First-principles data

When CdZnSeS [R3m] is calculated with HSE, the computed min. direct gap is 1.63 eV and the computed fundamental gap including spin–orbit effects is 1.50 eV. In experiments on Cd0.5Zn0.5S0.5Se0.5 (wurtzite, P63mc), the band gap is 2.45 eV (film, 300 K, optical transmission).